Q: What does GGA-PBE give for CoO in I-4m2 (+3.6% shear strain between [110] and [001])?
A: The max. atomic spin moment ms is 2.138 μB, the total energy per atom referenced to zero strain is 2.176 meV atom⁻¹ and the τ_shear is 1.723 GPa.
As measured, unstrained CoO (Fm-3m) has an ordered moment of 3.8 μB (for Co, bulk).

Q: What does PBE+U give for AlNiO5Sr2 in Ima2?
A: The max. atomic spin moment ms is 1.600 μB.

Q: What does SevenNet-0 (machine-learned potential) give for C2NbTa in P-6m2?
A: The modulus of rigidity (Hill average) is 50.40 GPa, the isotropic Young's modulus in the Voigt–Reuss–Hill (VRH) scheme is 141.2 GPa and the Poisson's ratio from the Hill-averaged bulk and shear moduli is 0.401.

Task: estimate the r²SCAN result for Pb2BiTaO6 in P4/mmm.
Answer: ΔHf -1.62 eV atom⁻¹

Q: What does r²SCAN give for AsCuO in Pnma (remark: doubtful)?
A: The ΔHf is -0.47 eV atom⁻¹.

Q: What does r²SCAN+D3(BJ) give for W2MoS6 in P3m1 (+1.5% biaxial strain in the (0001) plane)?
A: The min. optical phonon freq. at Γ (imag. as negative) is 22.07 1/cm.

Q: What does GGA-PBEsol give for Se8SiTi3 in C2/m (-1.6% biaxial strain parallel to (100))?
A: The lattice parameter along the a axis is 11.23 Å, the b lattice parameter is 7.016 Å, the length of lattice vector c is 6.164 Å, the ρ_calc is 5.495 g cm⁻³, the mean distance to the closest neighbouring atom is 2.467 Å and the smallest first-neighbour distance of titanium is 2.460 Å.

Task: estimate the r²SCAN result for O3SrZr in Pm-3m (pressurized to 5 GPa).
Answer: average volume per atom 13.9 A^3/atom
As measured, O3SrZr (Pnma) at ambient pressure has a volume of 13.79 Å³/atom (diffraction).

Q: What does GGA-PBE give for TiRuO4 in P21/c (+3% biaxial strain in the (010) plane, other dimensions held)?
A: The magnetic moment per atom is 0.11 μB/atom.

Task: estimate the PBE+D3(BJ) result for hexagonal CdH2O2 (-2.4% biaxial strain parallel to (0001)).
Answer: lattice parameter along the a axis 3.468 Å, length of lattice vector c 4.677 Å, ρ_calc 4.991 g cm⁻³, mean distance to the closest neighbouring atom 1.242 Å, smallest first-neighbour distance of oxygen 0.975 Å and maximum first-shell bond length around oxygen 0.975 Å
Experiment gives unstrained CdH2O2 (P-3m1) a = 3.475, c = 4.67 Å. Experiment gives unstrained CdH2O2 (hexagonal, P-3m1) a density of 4.79 g/cm³.

Task: estimate the GGA-PBEsol result for Co2ZrSi2 in I4/mmm (-2% biaxial strain in the (001) plane).
Answer: D(E) averaged from about 0.2 eV below to about 0.2 eV above EF 0.455 states/eV per atom, total energy per atom referenced to zero strain 13.30 meV atom⁻¹ and average in-plane stress (tensile positive) -8.114 GPa

Q: What does GGA-PBEsol give for F6LuSc in P2/m?
A: The average volume per atom is 12.8 A^3/atom.

Q: What does DFT-LDA give for GeO4Pb in Cmmm (remark: doubtful: it includes the strain energy of another functional's geometry)?
A: The ΔHf is -1.52 eV atom⁻¹.

Q: What does HSE give for O10Ta3V in Pm?
A: The calculated band-gap energy is 2.91 eV.

Task: estimate the EAM (force field) result for AlCo in P2_13.
Answer: average volume per atom 14.0 A^3/atom

Task: estimate the GGA-PBE result for Cd3N in P6_322.
Answer: mean distance to the closest neighbouring atom 2.388 Å, lattice parameter along the a axis 5.543 Å, length of lattice vector c 5.716 Å and average Cd-site bond length (2 nearest neighbors) 2.388 Å

Task: estimate the r²SCAN result for Pt2Th in Fd-3m.
Answer: average volume per atom 19.8 A^3/atom

Task: estimate the GGA-PBEsol result for Ba2NbS6Ti in P-3m1 (-1.6% uniaxial strain parallel to [1-100]).
Answer: average volume per atom 22.2 A^3/atom

Task: estimate the r²SCAN result for Fe3SSe2 in P4/nmm.
Answer: calculated band-gap energy 0.00 eV

Task: estimate the WC result for Zn3S2Se in I-4m2.
Answer: effective mass of electrons 0.14 m₀

Q: What does r²SCAN give for Cl2LiNa in R-3m (pressurized to 9 GPa)?
A: The calculated band-gap energy is 7.47 eV.

Q: What does GGA-PBEsol give for a 2D sheet of P?
A: The CBM depth below vacuum is 4.23 eV.

Task: estimate the r²SCAN result for HLi2N in R3m.
Answer: average volume per atom 8.2 A^3/atom

Task: estimate the DFT-LDA result for Bi4S3Te3 in C2/m (remark: doubtful: it includes the strain energy of another functional's geometry).
Answer: ΔHf -0.24 eV atom⁻¹

Task: estimate the r²SCAN result for GePb3Sn3 in Cm.
Answer: average Pb-site bond length (4 nearest neighbors) 2.911 Å

Q: What does GGA-PBEsol give for AlGa6InN8 in Cm (uniaxial [100] strain of +3%, laterally clamped)?
A: The mean distance to the closest neighbouring atom is 1.960 Å, the smallest first-neighbour distance of gallium is 1.921 Å and the maximum first-shell bond length around gallium is 2.045 Å.

Task: estimate the revTPSS result for AuF2H2Sc in R3m.
Answer: calculated band-gap energy 0.00 eV

Task: estimate the GGA-PBE result for Na2S4W in Fd-3m.
Answer: ρ_calc 3.377 g cm⁻³, mean distance to the closest neighbouring atom 2.416 Å, lattice parameter along the a axis 11.21 Å and average S-site bond length (first coordination sphere) 2.209 Å

Task: estimate the TPSS result for CdMgO4Zn2 in P1 (remark: doubtful: it includes the strain energy of another functional's geometry).
Answer: total energy with respect to the Pm-ordered phase -1.160 meV atom⁻¹

Task: estimate the r²SCAN result for Mo.
Answer: D(E) averaged from about 0.2 eV below to about 0.2 eV above EF 0.566 states/eV per atom and mean Fermi velocity ⟨vF⟩ 8.262 10⁵ m/s

Task: estimate the GGA-PBEsol result for a 2D sheet of CdSeSiTe2 (+0.5% in-plane uniaxial strain perpendicular to the shortest lattice vector) (remark: doubtful).
Answer: D(E) averaged from about 0.2 eV below to about 0.2 eV above EF 0.359 states/eV per atom

Task: estimate the GGA-PBE result for O3PbSn in Amm2 (-3% uniaxial strain parallel to [001]).
Answer: average volume per atom 14.0 A^3/atom
Experiment gives unstrained O3PbSn (Fd-3m) a volume of 15.39 Å³/atom (diffraction).